rVV10 predicts that MgAu$_{2}$F$_{8}$ (C2/m, #12) has a volume per atom of 14.1 Å3/atom. In experiments on MgAu2F8 (P21/c), the volume is 14.02 Å³/atom (diffraction).